Simulation summary

crystal & symmetry & system & measured & functional & remark & result \\
\hline
C$_2$GeSn$_3$ & I$\bar{4}$m2 & uniaxially strained by +2% along [110], zero transverse strain & - & PBE & doubtful & density of states within about 0.2 eV of the Fermi energy 0.089 states/eV per atom \\
NaPd$_3$ & I4/mmm & +3% (001) biaxial strain, out-of-plane dimension fixed & - & PBE & - & density of states within about 0.2 eV of the Fermi energy 1.248 states/eV per atom; mean carrier speed at the Fermi energy 1.934 10⁵ m/s \\
platinum & - & -1.5% biaxial strain parallel to (001) & - & PBE & - & density of states within about 0.2 eV of the Fermi energy 1.857 states/eV per atom; mean carrier speed at the Fermi energy 4.028 10⁵ m/s; strain energy 4.173 meV per atom; average in-plane stress (tensile positive) -3.390 GPa \\
AsGa$_3$PSb & P3m1 & - & - & PBE+D3 & - & density of states within about 0.2 eV of the Fermi energy 0.033 states/eV per atom \\
AlBiO$_3$ & Pmm2 & under an applied pressure of 12 GPa & - & WC & - & density of states within about 0.2 eV of the Fermi energy 0.365 states/eV per atom \\
Ba$_2$HfO$_6$Ru & Fm$\bar{3}$m & -0.75% strain applied along the [001] axis & - & PBEsol & - & density of states within about 0.2 eV of the Fermi energy 0.273 states/eV per atom; near-E$_F$ spin polarization -91.51 %; max. atomic spin moment m$_s$ 1.358 μ_B; strain energy 0.866 meV per atom; uniaxial stress σ (positive in tension) -2.525 GPa \\
rock-salt HfN & Fm-3m & - & shear modulus = 141 GPa (isotropic average), Young's modulus = 411 GPa (rock salt), C11 = 679 GPa (rock salt), C12 = 119 GPa (295 K, neutron scattering) & PBEsol & - & density of states within about 0.2 eV of the Fermi energy 0.300 states/eV per atom; mean carrier speed at the Fermi energy 11.01 10⁵ m/s; modulus of rigidity (Hill average) 172.0 GPa; Hill-averaged Young's modulus 431.1 GPa; elastic constant C$_{11}$ 648.2 GPa; elastic constant C$_{12}$ 112.9 GPa \\
SrAl2Si2 & P-3m1 & at 3 GPa & - & PBEsol & - & density of states within about 0.2 eV of the Fermi energy 0.154 states/eV per atom \\